Calculated properties

- ordered Ga0.5Al0.5 (R-3m): GGA-PBEsol N(E) within ~0.2 eV of EF 0.398 states/eV per atom, average band velocity magnitude at EF 14.18 10⁵ m/s
- ordered Hf0.5Ti0.5S2, atomically thin sheet, +3% biaxial strain in its plane: GGA-PBE ionization energy 6.36 eV
- Pt4Pd2GeSi2 (Immm), +1.5% uniaxial strain along [010]: PET-OMat-S (machine-learned potential) energy relative to the unstrained structure 1.125 meV/atom, uniaxial stress (tension positive) 1.500 GPa
- CrNbO2S2 (Cmmm): GGA-PBE N(E) within ~0.2 eV of EF 0.396 states/eV per atom, spin polarisation near the Fermi level 43.18 %, maximum local spin moment 2.647 μ_B
- δ-niobium nitride: GGA-PBE volume per atom 10.9 Å³ per atom [lab value: volume = 10.50 Å³/atom (diffraction)]
- BaCdOSe (Cmcm): LDA (remark: doubtful: it includes the strain energy of another functional's geometry) heat of formation -1.66 eV per atom
- ordered Mo0.5W0.5S2, atomically thin sheet, +1.5% biaxial strain in its plane: GFN1-xTB (tight binding) (remark: without LO-TO splitting) highest phonon wavenumber at q = 0 (without LO–TO splitting) 423 cm⁻¹
- beta-gallium nitride: GW (G0W0 from PBE) calculated VBM–CBM gap 2.88 eV [lab value: band gap = 3.3 eV (zincblende, 0 K)]
- FeGaO2Br2, atomically thin sheet, on the lattice of FeGaO2Cl2: LDA calculated VBM–CBM gap 0.34 eV
- ordered Mg0.5Zn0.5Te (P3m1): GGA-PBEsol volume per atom 30.6 Å³ per atom
- Ca2CdGeO5 (Pmm2): LAK calculated VBM–CBM gap 2.07 eV
- manganese(III) oxide (R-3c), spins ferromagnetic: GGA-PBEsol net magnetic moment μ 0.80 μ_B/atom
- ceria (CeO2): LDA volume per atom 12.9 Å³ per atom [lab value: volume = 13.19 Å³/atom (295 K, diffraction)]
- ordered BeSe0.75S0.25 (P-43m), -3% biaxial strain in the (111) plane, other dimensions held: GFN1-xTB (tight binding) (remark: without LO-TO splitting) highest phonon wavenumber at q = 0 (without LO–TO splitting) 685 cm⁻¹
- L10 FeNi (P4/mmm), +2% biaxial strain in the (001) plane, other dimensions held: GGA-PBEsol nearest-neighbor distance averaged over all atoms 2.507 angstrom, minimum distance from Fe to its nearest neighbors 2.507 angstrom, maximum first-shell Fe–neighbour separation r_max 2.516 angstrom
- Ge5Si9 (R3m), -4.5% biaxial strain in the (0001) plane, other dimensions held: MACE-MPA-0 (machine-learned potential) energy relative to the unstrained structure 61.98 meV/atom, mean biaxial stress (tension positive) -11.51 GPa